We ran PBEsol on α-CsCl (No. 221) and found that its a is 4.068 Å. In experiments on it, a = 4.1 Å (300 K).
When monoclinic BiMnO3 (No. 15) is calculated with optB88-vdW, the Mn spin moment is 3.41 μB. In experiments on BiMnO3 (monoclinic perovskite, C2), the ordered moment is 3.2 μB (for Mn, 20 K, neutron powder diffraction).
When gamma-Ni31Si12 is calculated with optB88-vdW, the a is 6.676 Å and the c is 12.314 Å. Experiment gives Ni31Si12 (P321) a = 6.671 Å (trigonal P321, diffraction).
We ran r²SCANh on Cs1 O3 V1 (No. 57) and found that its calculated band gap is 4.45 eV. Experimentally, it has an optical gap of 3.4 eV (absorption edge, approximate).
When Bi12 O20 Si1 (No. 197) is calculated with r²SCAN+rVV10, the atomic volume is 15.5 A^3/atom. As measured, Bi12 O20 Si1 (I23) has a volume of 15.63 Å³/atom (diffraction).
When wurtzite MgTe is calculated with BLYP, the a is 4.658 Å and the c is 7.605 Å. Experimentally, MgTe (P63mc) has a = 4.54, c = 7.395 Å (diffraction).
When AgTe (Pnma) is calculated with PBEsol, the a is 19.543 Å, the cell parameter along the b axis is 8.862 Å and the c is 4.642 Å. In experiments on AgTe (Pnma), a = 20.1, b = 8.882, c = 4.614 Å (diffraction, on the paper's own axes).
We ran HSEsol on CeIn3 (Pm-3m) (remark: in its own antiferromagnetic order) and found that its magnetization M is 0.00 μB per atom.
When B1 Li1 O3 Sr1 (No. 14) is calculated with revPBE+D3, the atomic volume is 11.7 A^3/atom. Experiment gives it a volume of 11.64 Å³/atom (diffraction).
When Fe3P (I-4) is calculated with vdW-DF3-opt2, the magnetization M is 1.35 μB per atom. As measured, it has a saturation moment per atom of 1.44 μB (saturation, extrapolated).
When FeB-type TiSi (No. 62) is calculated with HSE06, the a is 6.465 Å, the cell parameter along the b axis is 3.623 Å and the c is 4.970 Å. Experiment gives TiSi (Pnma) a = 6.55, b = 3.64, c = 4.99 Å (published cell of synthetic TiSi, on the paper's own axes).
We ran vdW-DF3-opt2 on Mn2SiO4 (Pnma) and found that its polycrystalline shear modulus G is 43.9 GPa, its polycrystalline elastic modulus E is 118 GPa, its polycrystalline Poisson's ratio ν is 0.341, its elastic constant C11 is 151 GPa, its elastic constant C12 is 89.4 GPa and its elastic constant C13 is 83.4 GPa. When it is measured, the shear modulus is 54.5 GPa (300 K, isotropic average) and the Poisson's ratio is 0.314 (olivine, single crystal, 298 K, Hill average of single-crystal constants, resonance).
When Au2 Nb1 (No. 191) is calculated with OFR2, the formation energy per atom is -0.19 eV atom⁻¹.
We ran r²SCAN+D3 on A15 Ti3Au and found that its formation energy per atom is -0.40 eV atom⁻¹.
When Cu1 La3 O2 S3 (No. 62) (at the r²SCAN equilibrium geometry) is calculated with mTASK, the calculated band gap is 1.88 eV.
When Ba2GdInTe5 (Cmc21) is calculated with AM05, the formation energy per atom is -1.30 eV atom⁻¹.